Computed values

| crystal | space group | case | theory | remark | result | experimental value |
|---|---|---|---|---|---|---|
| Heusler TiNi₂Al | - | - | LAK | - | density of states within about 0.2 eV of the Fermi energy 0.828 states/eV per atom; ⟨v_F⟩ 3.130 10⁵ m/s | - |
| ScAlO₃ | Imma, orthorhombic | - | AM05 | doubtful: it includes the strain energy of another functional's geometry | E_form -3.27 eV per atom | - |
| TiS2 | P-3m1 | on the lattice of SnS2 | PBE+D3(BJ) | - | elastic stiffness constant C33 5.37 GPa; elastic stiffness constant C44 8.12 GPa; Poisson's ratio (Hill) -0.024 | - |
| NbVTi₂Si₄ | Pmmm, orthorhombic | - | r2SCAN | - | density of states within about 0.2 eV of the Fermi energy 0.521 states/eV per atom | - |
| WSeTe | - | isolated sheet | r2SCAN | doubtful | electron affinity 4.08 eV | - |
| ordered Ge₀.₅Si₀.₅O₂ | I-4, tetragonal | (001) biaxial strain, ε = +1.5% | LDA | - | mean atomic volume 15.2 Å³/atom | - |
| Fe₆CoNi₅ | P4/mmm, tetragonal | (001) biaxial strain, ε = +3% | MACE-MPA-0 (machine-learned potential) | - | E_strain 11.72 meV per atom; direction-averaged in-plane stress σ_ip (positive for tension) 4.761 GPa | - |
| Ba₂Mn₂As₂O | P6₃/mmc, hexagonal | - | r2SCAN | not the ground state | density of states within about 0.4 eV of the Fermi energy 0.069 states/eV per atom; spin polarization ratio near the Fermi energy -8.52 %; highest spin magnetic moment among all atomic sites 3.876 μ_B | - |
| Co₃Ni₄Cu | P3m1, trigonal | (10-10) biaxial strain, ε = -3% | EAM (force field) | - | mean atomic volume 10.8 Å³/atom | - |
| H2MnO2 | C2/m | +2% uniaxial strain along [100] | LDA | - | highest spin magnetic moment among all atomic sites 4.794 μ_B | unstrained H2MnO2 (P-3m1): ordered moment 4.95 μB (for Mn, at a low temperature) |
| Ti | P6/mmm | -0.8% biaxial strain in the (11-20) plane | EAM (force field) | - | E_strain 1.317 meV per atom; direction-averaged in-plane stress σ_ip (positive for tension) -1.534 GPa | - |
| BaAu5 | P6/mmm | - | r2SCAN | - | mean atomic volume 22.3 Å³/atom | volume 21.23 Å³/atom (diffraction) |
| HfPdSi₂ | Pmma, orthorhombic | - | SevenNet-l3i5 (machine-learned potential) | - | B_0 119 GPa | - |
| BSb | Fmm2, orthorhombic | - | rev-vdW-DF2 | - | density 4.741 g/cc; mean NN distance 2.150 angstrom; unit-cell edge length a 3.746 angstrom; unit-cell parameter c 6.447 angstrom; mean distance between the antimony site and the 3 closest atoms 2.156 angstrom | - |
| HgTe | F-43m | -0.8% uniaxial strain along [110] | MACE-MPA-0 (machine-learned potential) | - | minimum optical phonon frequency ω_min at the Γ point (imaginary modes negative) 95.70 cm⁻¹ | - |
| Hg5S3Se2 | R3m | +1% biaxial strain in the (0001) plane | Stillinger-Weber (force field) | - | E_strain 1.630 meV per atom; direction-averaged in-plane stress σ_ip (positive for tension) 0.989 GPa | - |
| ordered MoS₀.₅Se₁.₅ | P-3m1, trigonal | (0001) biaxial strain, ε = +0.8% | GFN1-xTB (tight binding) | doubtful: it relaxed to a cell whose proportions differ from the given one's by over 8% | E_strain 1.276 meV per atom; direction-averaged in-plane stress σ_ip (positive for tension) 1.284 GPa | - |
| WMoN2 | Pmma | - | PBEsol | doubtful: the cells may differ in a second way, such as a distortion that only some of them made, so their differences needn't come from the stated change | density of states within about 0.4 eV of the Fermi energy 0.445 states/eV per atom; ΔE vs. Cm order 6.837 meV per atom | - |
| ordered Hf₀.₅Zr₀.₅O₂ | P-4m2, tetragonal | - | PBEsol | - | static relative permittivity 55.3 | Hf0.5Zr0.5O2 (alloy, mixed orthorhombic/tetragonal): static permittivity 61 (298 K, 10 nm ALD film, oxygen-deficient (0.1 s ozone dose), 1 kHz, zero bias, small-signal capacitance) |
| Mg₂Zn₃S₃Se₂ | R3m, rhombohedral | - | MACE-MPA-0+D3(BJ) (machine-learned potential) | - | E_form -1.00 eV per atom | - |
| FeCoPtNi | Pmmm | - | EAM (force field) | - | minimum optical phonon frequency ω_min at the Γ point (imaginary modes negative) 146.8 cm⁻¹ | - |
| Pb₂HfNbO₆ | P4/mmm, tetragonal | - | PBEsol | - | density 9.599 g/cc; mean NN distance 2.193 angstrom; unit-cell edge length a 4.075 angstrom; unit-cell parameter c 8.146 angstrom; mean distance between the lead site and the 12 closest atoms 2.881 angstrom | - |
| ordered Sn₀.₅Si₀.₅O₂ | C2/m, monoclinic | (100) biaxial strain, ε = +2% | PBEsol | - | E_strain 2.831 meV per atom; direction-averaged in-plane stress σ_ip (positive for tension) 1.159 GPa | - |
| ordered Cd₀.₅Hg₀.₅S | R3m, rhombohedral | - | HSE06 | - | calculated bandgap 1.03 eV | - |
| Mg₅ZnO₆ | C2/m, monoclinic | - | AM05 | - | calculated min. direct gap 3.716 eV | - |
| AgGaAl | R-3m, rhombohedral | - | PBEsol | - | density of states within about 0.2 eV of the Fermi energy 0.315 states/eV per atom | - |
| S | C2/m, monoclinic | - | r2SCAN+rVV10 | - | calculated bandgap 0.00 eV | S (Fddd): band gap 2.6 eV (300 K) |
| ZnCdNb₂O₇ | Imma, orthorhombic | - | PBEsol | - | mean atomic volume 12.2 Å³/atom | - |
| V₂TaNbSe₈ | C2/m, monoclinic | - | LDA | - | mean atomic volume 19.3 Å³/atom | - |
| Au₂BiSn | P-6m2, hexagonal | - | PET-OMAD-S (machine-learned potential) | - | minimum optical phonon frequency ω_min at the Γ point (imaginary modes negative) 55.11 cm⁻¹ | - |
| TaNbSe₅ | Cm, monoclinic | - | LDA | - | calculated bandgap 0.44 eV | - |
| 14H-SiC | P3m1 | +0.8% uniaxial strain along [1-100] | PBEsol | - | CBM effective mass 0.45 m₀ | unstrained SiC (phase not stated): electron mass 0.6 m_e (mean value) |